Simulation summary

compound  space group  system  theory  remark  result  measured
WMo3Se4Te4  Pmm2  Fe substituting for Mo (site 3 of 3), 1 in 6  rVV10  -  calculated maximum bandgap in the neighbourhood of the Fermi energy 0.350 eV; calculated E_LUMO − E_HOMO 0.350 eV  -
gamma-Ni₂SiO₄  -  N dopant on an O site (N_{O}), site fraction 1/16  DFT-HSE06  -  calculated maximum bandgap in the neighbourhood of the Fermi energy 1.872 eV; calculated E_LUMO − E_HOMO 1.149 eV; net μ_spin per cell 15 μB; maximum atom-resolved spin moment 1.712 μB  -
Sc3InN4  Cmmm  neutral Sc vacancy (site 2 of 3), 32-atom cell  CAM-B3LYP  doubtful: the moment doesn't fit the electron count, so bands are partly filled on this k-mesh  calculated maximum bandgap in the neighbourhood of the Fermi energy 1.061 eV; calculated E_LUMO − E_HOMO 0.000 eV; net μ_spin per cell 1.75 μB; maximum atom-resolved spin moment 0.592 μB  -
AlSc₅N₆  P3̄m1, No. 164  neutral O interstitial (Oᵢ), 48-atom simulation cell  r2SCAN+D3(BJ)-ATM  -  calculated maximum bandgap in the neighbourhood of the Fermi energy 0.392 eV; calculated E_LUMO − E_HOMO 0.392 eV  -
TiSiC2  R3m  Hf substituting for Ti (site 2 of 2), 1 in 8  TASK  -  calculated maximum bandgap in the neighbourhood of the Fermi energy 1.565 eV; calculated E_LUMO − E_HOMO 1.565 eV  -
AlGa₂In₃N₆  P2, No. 3  neutral missing N atom (v_{N}) (next to 2 Ga and 2 In), 24-atom simulation cell  DD-PBE0  doubtful  calculated maximum bandgap in the neighbourhood of the Fermi energy 1.621 eV; net μ_spin per cell 0.250 μB; maximum atom-resolved spin moment 0.019 μB  -
InAgSe₂O₈  C2/m, No. 12  neutral Se self-interstitial (Seᵢ), 36-atom simulation cell  rev-vdW-DF2  -  calculated maximum bandgap in the neighbourhood of the Fermi energy 1.223 eV; calculated E_LUMO − E_HOMO 1.223 eV  -
alpha-AlAgO₂  -  Y dopant on an Ag site (Y_{Ag}), 25% Y-doped  DFT-r2SCAN  -  calculated maximum bandgap in the neighbourhood of the Fermi energy 1.525 eV; calculated E_LUMO − E_HOMO 0.000 eV  undoped AlAgO2 (R-3m): optical gap = 3.6 eV (powder, diffuse reflectance)
RbScHgBr6  P312  neutral Br vacancy, 27-atom cell  HSE12s  -  calculated maximum bandgap in the neighbourhood of the Fermi energy 1.831 eV; calculated E_LUMO − E_HOMO 0.835 eV; net μ_spin per cell 1 μB; maximum atom-resolved spin moment 0.416 μB  -
PbN₂S₂  P2₁2₁2₁, No. 19  Se dopant on a S site (Se_{S}) (1-fold site), site fraction 1/16  DFT-r2SCAN  -  calculated maximum bandgap in the neighbourhood of the Fermi energy 1.176 eV; calculated E_LUMO − E_HOMO 1.176 eV  -
ordered W₀.₇₅Mo₀.₂₅S₁.₅Te₀.₅  P6̄m2, No. 187  -  r2SCANh  -  calculated maximum bandgap in the neighbourhood of the Fermi energy 0.203 eV; calculated E_LUMO − E_HOMO 0.203 eV  -
chalcopyrite CdSiAs₂  -  -  DFT-HSE06  -  calculated maximum bandgap in the neighbourhood of the Fermi energy 1.480 eV; calculated E_LUMO − E_HOMO 1.480 eV  band gap = 1.6 eV (chalcopyrite, 298 K)
ordered MoS₀.₅Se₁.₅  P3m1, No. 156  As dopant on a Se site (As_{Se}) (site 2 of 3), 8.33% As-doped  r2SCAN+D3(BJ)  -  calculated maximum bandgap in the neighbourhood of the Fermi energy 0.297 eV; calculated E_LUMO − E_HOMO 0.000 eV  -
Cu₂BaSb₂Se₆  P1̄, No. 2  -  DFT-HSE06  -  calculated maximum bandgap in the neighbourhood of the Fermi energy 1.096 eV; calculated E_LUMO − E_HOMO 1.096 eV  -
GaAlSe3  R3c  -  DFT-r2SCAN  -  calculated maximum bandgap in the neighbourhood of the Fermi energy 0.651 eV; calculated E_LUMO − E_HOMO 0.651 eV  -
beta-KP2SbSe6  P21  neutral P vacancy (site 2 of 2), 40-atom cell  DFT-HSE06  -  calculated maximum bandgap in the neighbourhood of the Fermi energy 1.330 eV; calculated E_LUMO − E_HOMO 1.330 eV; net μ_spin per cell 1 μB; maximum atom-resolved spin moment 0.419 μB  -
Cd3HgTe4  I-42m  Sb substituting for Cd (site 2 of 2), 1 in 15  AK13  -  calculated maximum bandgap in the neighbourhood of the Fermi energy 1.122 eV; calculated E_LUMO − E_HOMO 0.000 eV  Cd0.75Hg0.25Te (alloy, F-43m): optical gap = 1.03 eV (film, electrodeposited, annealed at 300 C, optical absorption)
LaCuHf2N4  Cmcm  As substituting for N (next to 4 Hf), 1 in 16  r2SCANh  -  calculated maximum bandgap in the neighbourhood of the Fermi energy 0.958 eV; calculated E_LUMO − E_HOMO 0.958 eV  -
Ni₅Nb₃Sb₅  C2, No. 5  neutral Nb self-interstitial (Nbᵢ), 26-atom simulation cell  DFT-HSE06  -  calculated maximum bandgap in the neighbourhood of the Fermi energy 0.416 eV; calculated E_LUMO − E_HOMO 0.000 eV  -
double perovskite BiNaCs₂F₆  -  neutral missing Cs atom (v_{Cs}), 30-atom simulation cell  DFT-r2SCAN  -  calculated maximum bandgap in the neighbourhood of the Fermi energy 5.308 eV; calculated E_LUMO − E_HOMO 0.000 eV  -
YLiF₄  I4₁/a, No. 88  neutral missing Y atom (v_{Y}), 24-atom simulation cell  DFT-r2SCAN  doubtful: the cell, or its vacuum, may be too small for this result  calculated maximum bandgap in the neighbourhood of the Fermi energy 6.836 eV; calculated E_LUMO − E_HOMO 1.062 eV  undoped YLiF4 (scheelite, I41/a): band gap = 10.0 eV
In₃NPAs  Cm, No. 8  neutral As self-interstitial (Asᵢ), 36-atom simulation cell  DFT-HSE06  -  calculated maximum bandgap in the neighbourhood of the Fermi energy 0.349 eV; calculated E_LUMO − E_HOMO 0.000 eV  -
ordered GeS₀.₅Se₀.₂₅Te₀.₂₅  Cc, No. 9  I dopant on a Te site (I_{Te}), site fraction 1/4  DFT-HSE06  -  calculated maximum bandgap in the neighbourhood of the Fermi energy 0.951 eV; calculated E_LUMO − E_HOMO 0.000 eV  -
AlMnF₅  Cmcm, No. 63  Ga dopant on an Al site (Ga_{Al}), site fraction 1/6  DFT-HSE06  -  calculated maximum bandgap in the neighbourhood of the Fermi energy 5.487 eV; calculated E_LUMO − E_HOMO 5.487 eV; net μ_spin per cell 30 μB; maximum atom-resolved spin moment 4.407 μB  -